* α-Cd3As2 (#142): rVV10 volume 27.3 Å³/atom; vs lab value: volume 25.36 Å³/atom (100 K, diffraction)
* NaBrO3 (P213): r2SCAN+D4 volume 14.6 Å³/atom; vs lab value: volume 15.09 Å³/atom (diffraction)
* CuBaSeF (#129): r2SCAN+D3 volume 20.1 Å³/atom
* zero-dimensional perovskite Cs4PbBr6 (R-3c): PBE0 volume 44.7 Å³/atom; vs lab value: volume 42.84 Å³/atom (diffraction)
* 1T-TiTe2: r2SCAN+D4 volume 27.7 Å³/atom; vs lab value: volume 26.76 Å³/atom (diffraction)
* sillenite-type Bi12SiO20: SCAN volume 15.7 Å³/atom; vs lab value: volume 15.63 Å³/atom (diffraction)
* C14 HfMn2 (P63/mmc): GGA-PBE volume 14.1 Å³/atom; vs lab value: volume 14.79 Å³/atom (diffraction)
* NbS2Cl2 (#12): LAK volume 22.8 Å³/atom; vs lab value: volume 21.90 Å³/atom (diffraction)
* CuSCN (#61): GGA-PBEsol volume 15.7 Å³/atom; vs lab value: volume 16.53 Å³/atom (diffraction)
* demicheleite-(I) (BiSI) (#62): OFR2 volume 30.8 Å³/atom; vs lab value: volume 29.62 Å³/atom (diffraction)
* rock-salt UN: LAK volume 15.4 Å³/atom; vs lab value: volume 14.62 Å³/atom (diffraction)
* LiCrGe2O6 (P21/c): vdW-DF-cx volume 10.8 Å³/atom; vs lab value: volume 10.79 Å³/atom (295 K, diffraction)
* Tl4CdI6 (P4/mnc): vdW-DF-cx volume 35.6 Å³/atom; vs lab value: volume 37.16 Å³/atom (293 K, diffraction)
* Nb5Ge3 (#140): r2SCAN+rVV10 volume 16.5 Å³/atom
* rock-salt NaBr (Fm-3m): vdW-DF-cx volume 26.8 Å³/atom; vs lab value: volume 26.64 Å³/atom (diffraction)
* orthorhombic PtSi (#62): r2SCAN0 volume 14.8 Å³/atom; vs lab value: volume 14.79 Å³/atom (diffraction)
* Heusler SnMnCo2: PBE+D3 volume 13.0 Å³/atom; vs lab value: volume 13.57 Å³/atom (diffraction)
* CsCl-type RhHf: PET-OMat (a learned potential that was trained on PBE), at its own relaxed structure and not DFT's volume 17.4 Å³/atom; vs lab value: volume 16.80 Å³/atom (diffraction)
* HT-CoLiO2: optB88-vdW volume 8.1 Å³/atom; vs lab value: volume 8.06 Å³/atom (diffraction)
* Bi2I4O13 (#19): vdW-DF2 volume 17.3 Å³/atom; vs lab value: volume 15.62 Å³/atom (163 K, diffraction)
* K2Ca(CO3)2 (R-3m): GGA-PBEsol volume 13.6 Å³/atom; vs lab value: volume 13.80 Å³/atom (diffraction)
* Ta5Ge3 (#140): r2SCANh volume 16.4 Å³/atom
* hexagonal HfB2: HSE volume 9.8 Å³/atom; vs lab value: volume 9.90 Å³/atom (diffraction)
* Sn2K2S5 (#15): BLYP volume 30.0 Å³/atom